Compound	Symmetry	System	Theory	Volume [Å3/atom]	experiment
tetragonal Ga₂BaPo₄	I422	-	GGA-PBEsol	35.8	-
orthorhombic GaTi₂	Cmcm	-	GGA-PBEsol	15.7	GaTi2 (P63/mmc): volume = 16.15 Å³/atom (diffraction)
ZnCuIr4Sn4	C2/m	-	GGA-PBEsol	17.7	-
orthorhombic Zn₂Ba₃O₅	Immm	-	r²SCAN	16.8	-
rhombohedral sodium manganese trichloride (NaMnCl₃)	R-3	-	r²SCAN	23.2	volume = 23.36 Å³/atom (diffraction)
tetragonal ThSiSe	I4/mmm	-	GGA-PBEsol	22.8	-
rhombohedral SnPdSe₂	R-3m	-	HSE06	21.0	-
orthorhombic Al₃GaP₂As₂	Pmm2	at 4.5 GPa	GGA-PBEsol	20.5	-
monoclinic tellurium disulfide (TeS₂)	C2	at 4 GPa	r²SCAN+rVV10	22.9	-
hexagonal Ta₂GeC	P6₃/mmc	-	r²SCAN+SOC	14.1	-
tetragonal dinickel boride (Ni₂B)	I4/mcm	+1% (001) biaxial strain	GGA-PBEsol	8.6	unstrained Ni2B (I4/mcm): volume = 8.82 Å³/atom (diffraction)
orthorhombic silicon carbide (SiC)	Imm2	at 16 GPa	PET-MAD-S 1.6 (machine-learned potential)	10.4	SiC (R3m) at ambient pressure: volume = 10.35 Å³/atom (diffraction)